DFT results

zinc blende BeSe | PBE | calculated widest DOS gap near the Fermi level E_F 3.763 eV | calculated HOMO-LUMO gap 3.763 eV; vs measured: band gap 4.2 eV
MoTe2, Sb-for-Te substitution (Sb_Te) in a sheet, 7.14% Sb doping | HSE06 (remark: doubtful) | calculated widest DOS gap near the Fermi level E_F 1.278 eV | net spin magnetic moment per cell 0.997 Bohr magnetons | largest atomic spin magnetic moment 0.186 Bohr magnetons
MgZn2O3 (space group Pmm2, no. 25), N-for-O substitution (N_O) (site 4 of 4), 1/24 substitution | revPBE+D3(BJ) | calculated widest DOS gap near the Fermi level E_F 0.985 eV | calculated HOMO-LUMO gap 0.299 eV; vs measured: MgZn2O3 (alloy, P63mc): band gap 3.99 eV (film, optical transmission)
monoclinic HfO2 (space group P21/c) | HSEsol | calculated widest DOS gap near the Fermi level E_F 5.425 eV | calculated HOMO-LUMO gap 5.425 eV; vs measured: band gap 5.7 eV (monoclinic)
Al3As2Sb (space group Cm, no. 8), neutral As on the Al site (As_Al) (next to 2 As and 2 Sb), cell size N_atoms = 30 | revPBE+D3(BJ) | calculated widest DOS gap near the Fermi level E_F 0.440 eV | calculated HOMO-LUMO gap 0.440 eV
beta′-MoO3 | r²SCAN | calculated widest DOS gap near the Fermi level E_F 1.957 eV | calculated HOMO-LUMO gap 1.957 eV; vs measured: MoO3 (orthorhombic, Pnma): band gap 3.03 eV (powder, UV-vis diffuse reflectance)
In7Te10 (space group R32, no. 155), I-for-Te substitution (I_Te) (site 2 of 5), 1/20 substitution | PBE+D3 | calculated widest DOS gap near the Fermi level E_F 0.675 eV | calculated HOMO-LUMO gap 0.000 eV
Al3PAs2 (space group P3m1, no. 156), neutral vacancy on the P sublattice (V_P), cell size N_atoms = 54 | r²SCAN | calculated widest DOS gap near the Fermi level E_F 0.813 eV | calculated HOMO-LUMO gap 0.000 eV
GeSi2 (space group P3m1, no. 156), As-for-Ge substitution (As_Ge) (next to 3 Ge and 1 Si), 1/12 substitution | GFN1-xTB (tight binding) | calculated widest DOS gap near the Fermi level E_F 0.259 eV | calculated HOMO-LUMO gap 0.000 eV
CaCd2P2 (space group P-3m1, no. 164) | HSE03 | calculated widest DOS gap near the Fermi level E_F 1.589 eV | calculated HOMO-LUMO gap 1.589 eV; vs measured: band gap 1.58 eV (powder, photoluminescence)
Ge2SiN4 (space group Pm, no. 6), C-for-N substitution (C_N) (site 3 of 8), 1/16 substitution | HSE06@PBE | calculated widest DOS gap near the Fermi level E_F 2.113 eV | calculated HOMO-LUMO gap 2.032 eV | net spin magnetic moment per cell 1 Bohr magnetons | largest atomic spin magnetic moment 0.243 Bohr magnetons
orthorhombic MgGeN2 (space group Pna21), C substituting for N (site 2 of 2), 12.5% C | LDA | calculated widest DOS gap near the Fermi level E_F 2.207 eV | calculated HOMO-LUMO gap 0.236 eV; vs measured: MgGeN2 (Pna21): band gap 4.28 eV (film, optical transmittance)
SiO2 (space group Fddd), Ge substituting for Si, 1 in 12 | PBEsol | calculated widest DOS gap near the Fermi level E_F 5.245 eV | calculated HOMO-LUMO gap 5.245 eV; vs measured: undoped SiO2 (phase not stated): band gap 9.0 eV (indirect)
Sn2S3Se (space group P3m1) | PBE+D3(BJ) | calculated widest DOS gap near the Fermi level E_F 0.541 eV | calculated HOMO-LUMO gap 0.541 eV
Zn3S2Se (space group P3m1, no. 156), I-for-Se substitution (I_Se) (site 1 of 2), 1/8 substitution | LDA | calculated widest DOS gap near the Fermi level E_F 1.463 eV | calculated HOMO-LUMO gap 0.000 eV
Na2GaAlO4 (space group Pc), neutral Al-on-Ga antisite, 32-atom cell | HSE06@PBE | calculated widest DOS gap near the Fermi level E_F 5.138 eV | calculated HOMO-LUMO gap 5.138 eV